In the lab, CdTe (P63mc) shows a band gap of 1.47 eV (film, UV-Vis absorption).
Task: estimate the PBE result for wurtzite CdTe (+0.75% shear strain between [0001] and [1-100]).
Answer: calculated Eg 0.64 eV

Task: estimate the r²SCANh result for Ga₄N₅Y [C2/m, monoclinic].
Answer: calculated Eg 2.60 eV